{"formula": "B8As4BiSb3", "sg": "I-4m2, #119", "xc": "PET-OMat-S (machine-learned potential)", "arithmetic mean of the Voigt and Reuss shear moduli [GPa]": 87.84, "Young's modulus (Voigt–Reuss–Hill average) [GPa]": 206.2, "frequency of the highest optical mode at Γ in the computed cell [1/cm]": 685.9, "B2AsSb–B2AsBi mixing energy (P-4m2 endmembers as reference) [meV per atom]": 2.411, "Voigt-Reuss-Hill Poisson ratio ν_VRH": 0.174, "polycrystalline longitudinal sound velocity [km s⁻¹]": 6.056}
{"formula": "ordered AlSb0.25P0.25As0.5", "sg": "Pm, #6", "xc": "r2SCAN meta-GGA", "theoretical widest band gap in the vicinity of the Fermi level [eV]": 1.245, "theoretical ε(lowest unoccupied) − ε(highest occupied) [eV]": 1.245}
{"formula": "ordered CaHf0.75Zr0.25S3", "sg": "Pm, #6", "xc": "DFT (PBEsol)", "ΔHf [eV per atom]": -1.82}
{"formula": "SnHfSiGeO8", "sg": "I-4, #82", "xc": "DFT (PBE)", "remark": "doubtful: it includes the strain energy of another functional's geometry", "ΔHf [eV per atom]": -2.29}
{"formula": "ordered Hf0.5Zr0.5SSe", "sg": "Cm, #8", "case": "nanosheet, thickness 1 layer", "xc": "DFT-LDA", "remark": "doubtful", "ionization potential [eV]": 5.97}
{"formula": "silver subfluoride (Ag2F)", "case": "(11-20) face, 5.9 Å thick layer", "xc": "DFT (PBEsol)", "work function φ [eV]": 4.75}
{"formula": "Li2CdSiO4", "sg": "Pmm2", "xc": "DFT (PBEsol)", "orientationally averaged electronic relative permittivity εr,∞": 4.079, "polarization-averaged long-wavelength refractive index": 2.020}
{"formula": "NaMgF3", "sg": "Pnma", "case": "(001) surface, 10.7 Å film", "xc": "r2SCAN meta-GGA", "electron affinity [eV]": 1.56}
{"formula": "Si3Ge2Sn", "sg": "P3m1, #156", "xc": "PW91", "electronic density of states near the Fermi level (within about 0.4 eV) [states/eV per atom]": 0.089}
{"formula": "ordered Mg0.25Zn0.75O", "sg": "Amm2, #38", "case": "N_O defect (next to 1 Mg and 3 Zn), 1 in every 16 substituted", "xc": "PBE+D4", "theoretical widest band gap in the vicinity of the Fermi level [eV]": 1.058, "theoretical ε(lowest unoccupied) − ε(highest occupied) [eV]": 0.000, "experiment": "Mg0.25Zn0.75O (alloy, P63mc): band gap 3.83 eV (film, optical absorption)"}
{"formula": "ScCdInO4", "sg": "R3m", "xc": "MACE-MPA-0 (machine-learned potential)", "arithmetic mean of the Voigt and Reuss shear moduli [GPa]": 34.98, "Young's modulus (Voigt–Reuss–Hill average) [GPa]": 96.17, "C11 [GPa]": 192.0, "C12 [GPa]": 119.5, "C13 [GPa]": 80.62, "C33 [GPa]": 205.3}
{"formula": "RuCoAl2", "sg": "P4/mmm", "xc": "DFT-LDA", "remark": "doubtful: it includes the strain energy of another functional's geometry", "ΔHf [eV per atom]": -0.65}
{"formula": "Mg4ZnO5", "sg": "Immm", "case": "(001) surface, 14.9 Å film", "xc": "DFT (PBEsol)", "ionization potential [eV]": 4.65}
{"formula": "HfSSe", "sg": "P3m1, #156", "case": "nanosheet, N = 4 layers", "xc": "DFT-LDA", "theoretical smallest valence-to-conduction band gap at the same k-point [eV]": 1.375}
{"formula": "RhSi", "sg": "P21/c, #14", "xc": "LDA (VWN)", "electronic density of states near the Fermi level (within about 0.4 eV) [states/eV per atom]": 0.156}
{"formula": "HfZrO4", "sg": "P21/m", "case": "(010) surface, 3.6 Å film", "xc": "PBE0@PBE", "electron affinity [eV]": 1.57}